[PBEsol] BeZnSe2 (R3m), +0.5% biaxial strain in the (0001) plane: arithmetic mean of the Voigt and Reuss shear moduli = 37.02 GPa, Young's modulus (Voigt–Reuss–Hill average) = 94.26 GPa, elastic constant C11 = 120.8 GPa, elastic constant C12 = 42.97 GPa, elastic constant C13 = 38.39 GPa
[PBEsol] WVC2 (P-6m2): electrical resistivity at 300 K = 40.7 μΩ cm
[LDA] RbLaS₂ (R3̄m): volume per atom = 28.8 Å³/atom; vs measured: volume 30.54 Å³/atom (293 K, diffraction)
[PBEsol] zinc-blende GaSb (F-43m), at 3 GPa: harmonic average of the effective mass of holes over crystal directions = 0.056 m0, arithmetic mean of the Voigt and Reuss shear moduli = 33.01 GPa, Young's modulus (Voigt–Reuss–Hill average) = 84.98 GPa, elastic constant C11 = 96.60 GPa, elastic constant C12 = 51.63 GPa; vs measured: GaSb (F-43m) at ambient pressure: hole mass 0.39 m_e (300 K), C11 88.4 GPa (at 298 K, from ultrasonic wave velocities); GaSb (zincblende, F-43m) at ambient pressure: shear modulus 35.4 GPa (isotropic polycrystal average), Young's modulus 88 GPa (isotropic polycrystal average), C12 40.2 GPa (300 K)